Computed values

compound; space group; case; observed; method; remark; result
CaLi2SSiTe3; Cm, No. 8; -; -; DFT (PBEsol); doubtful; "orientationally averaged electronic relative permittivity ε_r,∞ 7.599; directionally averaged long-wavelength refractive index 2.757"
O2RbSc; P6_3/mmc, No. 194; under an applied pressure of 4.5 GPa; O2RbSc (P63/mmc) at ambient pressure: volume = 14.63 Å³/atom (diffraction); PET-OMAD-S (machine-learned potential); -; volume per atom 13.8 Å³/atom